DFT results

With HSE06, we obtain for Ag2BiScSe4 (Amm2) a theoretical lowest direct band-gap energy E_dir of 1.502 eV and a median optical transition energy of 4.200 eV.
Calculations on Hg3RbK2Bi2 (P3m1) with PBEsol yield a cell volume per atom of 35.0 Å³ per atom.
Calculations on thiocarbamide (P4/nmm) with rev-vdW-DF2 yield an elastic constant C33 of 50.24 GPa, an elastic constant C44 of 5.99 GPa and a νH of 0.329.
Calculations on WMo2Te6 (P-6m2) with rev-vdW-DF2 yield an E_form of -0.18 eV/atom.
Calculations on CsRbAgAs (P21/m) (on the lattice of CsRbAgSb) with TASK (remark: doubtful) yield a directionally averaged hole effective mass (harmonic mean) of 2.664 m_e.
Calculations on Na5H4F (R-3m) (-1% biaxial strain in the (0001) plane) with mBJ yield a directionally averaged hole effective mass (harmonic mean) of 4.591 m_e.
Calculations on Ga4Al4Se7S (P3m1) with LDA yield a directionally averaged hole effective mass (harmonic mean) of 0.428 m_e.
Calculations on MgFe2Pd9 (I4/mmm) with WC yield a net spin moment of 0.70 μB per atom.
With r²SCAN, we obtain for FeCo2Se4 (C2/m) an electronic density of states near the Fermi level (within about 0.2 eV) of 0.496 states/eV per atom, a spin polarization around the Fermi energy of -39.64 % and a maximum atom-resolved spin moment of 3.075 μ_B.
Calculations on UO3 (P212121) (+1.8% shear strain between [100] and [010]) with HSE06 yield a theoretical band gap Eg of 3.78 eV. When unstrained UO3 (Pm-3m) is measured, the band gap is 2.17 eV (experimental value quoted from Idriss).
Calculations on KLiSe (P4/nmm) with MACE-MPA-0 (machine-learned potential) yield a cell volume per atom of 24.7 Å³ per atom. Experiment gives it a volume of 24.62 Å³/atom (diffraction).
With r²SCAN, we obtain for CuCd2AlTe4 (I-42m) an elastic constant C33 of 65.23 GPa, an elastic constant C44 of 25.65 GPa, a νH of 0.322, a polycrystalline longitudinal sound velocity of 3.631 km s⁻¹, a S-wave velocity of the polycrystalline material of 1.860 km s⁻¹ and an elastic Debye temperature θD of 197.5 K.
With r2SCAN+rVV10, we obtain for PoBiBr (P3m1) (+3% uniaxial strain along [11-20], other dimensions held) an onset energy of strong light absorption (abs. coeff. 10/μm) of 1.834 eV, a reflectivity at 589 nm of 41.77 %, a RI at 589 nm of 4.496, an imaginary refractive index (589 nm) of 0.824, a RI at 193 nm of 0.653 and an imaginary refractive index (193 nm) of 1.230.
Calculations on In3Al2N4As (Imm2) (-0.8% biaxial strain in the (001) plane) with PET-MAD-S 1.6 (machine-learned potential) yield a cell volume per atom of 15.2 Å³ per atom.
Calculations on BaSrCa4P2Bi2 (I4mm) with PBEsol yield an elastic Debye temperature θD of 190.5 K.
With HSE06, we obtain for Ni4PtAl3 (P4/mmm) (remark: doubtful: it includes the strain energy of another functional's geometry) an E_form of -0.67 eV/atom.
Calculations on HfV2C2 (R-3m) (+3% uniaxial strain along [11-20]) with r²SCAN yield a theoretical band gap Eg of 0.00 eV.
Calculations on PbSbAsO6 (P312) with MACE-MPA-0 (machine-learned potential) yield an E_form of -1.52 eV/atom.
Calculations on Zr2Pt2Se5Te3 (P3m1) with HSE06+D3(BJ) yield an electronic density of states near the Fermi level (within about 0.4 eV) of 0.196 states/eV per atom.
Calculations on Ga2Al4AsSb5 (Pmm2) with MACE-MPA-0 (machine-learned potential) (remark: without LO-TO splitting) yield a top zone-centre optical mode of 295 cm^-1.
Calculations on Sr12Si3GeO4 (Pm) (+1.5% uniaxial strain along [001]) with PBEsol yield an electron effective mass m* of 0.13 m_e.
With HISS, we obtain for HfTiNbSn (P4mm) (+1.6% biaxial strain in the (001) plane) an electronic density of states near the Fermi level (within about 0.2 eV) of 0.435 states/eV per atom, an avg. Fermi velocity vF of 5.256 10⁵ m/s, a strain energy Es of 7.198 meV atom⁻¹ and a ⟨σ∥⟩ (tension positive) of 3.551 GPa.
Calculations on GeSi11 (P31m) with revTPSS yield a directionally averaged hole effective mass (harmonic mean) of 0.259 m_e.
Calculations on C16H8Br2As2O2 (P21/c) with rVV10 (remark: doubtful: the cells may differ in a second way, such as a distortion that only some of them made, so their differences needn't come from the stated change) yield a minimum optical phonon frequency ω_min at the Γ point (imaginary modes negative) of 13.47 cm^-1.
With r²SCAN, we obtain for MnFeHfSi2 (I-4m2) (remark: doubtful) a cell volume per atom of 14.1 Å³ per atom.
Calculations on tetragonal zirconium oxide (+1.5% shear strain between [001] and [110]) with HSE06 (remark: doubtful) yield a directionally averaged hole effective mass (harmonic mean) of 1.480 m_e.
Calculations on BaPtCdGa2 (I-4m2) with PBEsol yield an E_form of -0.49 eV/atom.
With TPSS, we obtain for PtAg3 (Pm-3m) (at 8 GPa) (remark: doubtful: the k-mesh, or the interpolation on it, may be too coarse) an electronic density of states near the Fermi level (within about 0.2 eV) of 0.295 states/eV per atom and an avg. Fermi velocity vF of 8.295 10⁵ m/s.
With r2SCAN+SOC, we obtain for Sr2ZrTaO6 (Fm-3m) (-0.5% uniaxial strain along [110]) an electronic density of states near the Fermi level (within about 0.2 eV) of 0.197 states/eV per atom.
With r²SCAN, we obtain for CuCd2InSe4 (Cm) a cell volume per atom of 26.7 Å³ per atom.
Calculations on Al4C2SSe (I-4) with M06-SX yield a theoretical band gap Eg of 2.44 eV.
With rMS-RPBEl, we obtain for DyPtSb (I-4m2) (-1% uniaxial strain along [001]) an electronic density of states near the Fermi level (within about 0.4 eV) of 1.158 states/eV per atom and a maximum atom-resolved spin moment of 4.706 μ_B.